Computed values

Q: What does DFT (PBEsol) give for PtCd2Zn [P4/mmm] (-2% uniaxial strain along [001])?
A: The unit-cell edge length a is 3.518 angstrom, the unit-cell parameter c is 5.547 angstrom, the volumetric mass density is 11.74 g/cc, the average nearest-neighbor distance is 2.761 angstrom, the minimum first-shell coordination distance d_min of Pt is 2.774 angstrom and the first-shell Pt bond distance (max.) is 2.842 angstrom.

Q: What does DFT (PBE) give for TaWTe₈ [#89]?
A: The unit-cell edge length a is 6.618 angstrom, the unit-cell parameter c is 6.870 angstrom, the volumetric mass density is 7.646 g/cc, the average nearest-neighbor distance is 2.848 angstrom, the minimum first-shell coordination distance d_min of Ta is 2.889 angstrom and the first-shell Ta bond distance (max.) is 2.889 angstrom.

Task: estimate the DFT (PBEsol) result for ordered Hf₀.₂₅Ti₀.₇₅O₂ [#21] (+4.5% biaxial strain in the (010) plane).
Answer: unit-cell edge length a 5.656 angstrom, length of lattice vector b 9.321 angstrom, unit-cell parameter c 5.663 angstrom, volumetric mass density 5.007 g/cc, average nearest-neighbor distance 1.980 angstrom and minimum first-shell coordination distance d_min of Ti 1.944 angstrom

Task: estimate the DFT (PBE) result for Nb₇WCN₅ [#38].
Answer: unit-cell edge length a 6.234 angstrom, length of lattice vector b 6.175 angstrom, unit-cell parameter c 8.672 angstrom, volumetric mass density 9.115 g/cc and average nearest-neighbor distance 2.160 angstrom

Task: estimate the DFT (PBEsol) result for GeSi₂ [#156] (-1% uniaxial strain along [0001]).
Answer: unit-cell edge length a 3.899 angstrom, unit-cell parameter c 9.432 angstrom, volumetric mass density 3.445 g/cc, average nearest-neighbor distance 2.365 angstrom, minimum first-shell coordination distance d_min of Ge 2.381 angstrom and first-shell Ge bond distance (max.) 2.389 angstrom

Q: What does DFT (PBEsol) give for ordered PtPdGe₀.₅Si₀.₅ [#8]?
A: The unit-cell edge length a is 7.239 angstrom, the length of lattice vector b is 3.934 angstrom, the unit-cell parameter c is 13.35 angstrom, the volumetric mass density is 12.38 g/cc, the average nearest-neighbor distance is 2.445 angstrom and the angle β between the conventional lattice vectors a and c is 96.59 degrees.

Q: What does DFT-LDA give for B27 TiSi (-2.4% uniaxial strain along [100])?
A: The unit-cell edge length a is 6.256 angstrom, the length of lattice vector b is 3.629 angstrom, the unit-cell parameter c is 4.951 angstrom, the volumetric mass density is 4.488 g/cc, the average nearest-neighbor distance is 2.457 angstrom and the minimum first-shell coordination distance d_min of Ti is 2.529 angstrom.
As measured, TiSi (Pnma) has a = 6.55, b = 3.64, c = 4.99 Å (published cell of synthetic TiSi, on the paper's own axes). As measured, unstrained TiSi (Pnma) has a density of 4.21 g/cm³ (X-ray).

Task: estimate the DFT (PBEsol) result for Sr₂ZrRuO₆ [#123] (remark: not the ground state).
Answer: unit-cell edge length a 4.016 angstrom, unit-cell parameter c 8.072 angstrom, volumetric mass density 5.912 g/cc and average nearest-neighbor distance 2.153 angstrom